Within GGA-PBE, TiIrO4 [Cmmm] is found to have a cell volume per atom of 10.9 Å³ per atom.
Within RPBE+D3(BJ), CsCl-type CsI (110) (thickness t = 12.7 Å) is found to have a computed minimum direct energy gap of 3.647 eV. Measurements on bulk CsI (Pm-3m) find a band gap of 6.2 eV.
AgAl₃ [C2/m] was studied in PBE+D3(BJ), where its N(E) within ~0.2 eV of EF equals 0.315 states/eV per atom.
Within DFT-LDA, a sheet of WSTe [R3m] (number of layers: 4) (remark: doubtful) is found to have a vacuum work function of 5.93 eV.
beta-HgS [F4̄3m] was studied in WC (remark: doubtful: it includes the strain energy of another functional's geometry), where its formation energy from the elements equals -0.29 eV atom⁻¹. When HgS (F-43m) is measured, the formation enthalpy is -54 kJ/mol (β, cubic).
β-Ge₃N₄ (0001) (thickness t = 6.2 Å) was studied in GGA-PBE, where its ionisation energy equals 6.22 eV.
Within r²SCAN+D3(BJ), In on the Ta site (In(Ta)) in TaMoS₃Se [P3m1] (substitution level 1/4) is found to have a N(E) within ~0.4 eV of EF of 0.170 states/eV per atom.
Within GGA-PBEsol, S on the N site (S(N)) in In₃NP₂ [P3m1] (substitution level 1/4) is found to have a computed energy gap between occupied and unoccupied states of 0.000 eV.
Within GGA-PBEsol, Ti₂SnSiO₈ [I4̄m2] (remark: doubtful) is found to have an average electron effective mass of 1.09 m_0.
Within GGA-PBEsol, F on the O site (F(O)) (site 1 of 2) in SnSiO₄ [C222₁] (substitution level 1/16) is found to have a computed widest band gap in the vicinity of the Fermi level of 1.817 eV and a computed energy gap between occupied and unoccupied states of 0.540 eV.
Within GGA-PBE, SiGe (112̄0) [P3m1] (slab thickness 8.0 Å, H-passivated) is found to have an excess energy per unit surface area vs. the bulk and free H₂ molecules of 0.222 J m-2.
RbLi₂H₃ (112̄0) [P3̄m1] (thickness t = 10.0 Å) was studied in GGA-PBE (remark: doubtful: the cells may differ in a second way, such as a distortion that only some of them made, so their differences needn't come from the stated change), where its EA equals 0.89 eV.
Zr₃Ti₄NbN₈ [Pm] was studied in GGA-PBE, where its N(E) within ~0.4 eV of EF equals 0.400 states/eV per atom.
Within rev-vdW-DF2, MnNiCl2I2 [Cm] is found to have a maximum local spin moment of 4.347 μB.
Within RPBE, the (001) surface of SrZrO3 [Pnma] (11.7 Å film) is found to have an ionisation energy of 5.31 eV.
Within GGA-PBEsol, FeB-type TiSi [Pnma] is found to have a formation energy from the elements of -0.86 eV atom⁻¹. Experiment gives it a formation enthalpy of -39.2 kcal/mol (orthorhombic).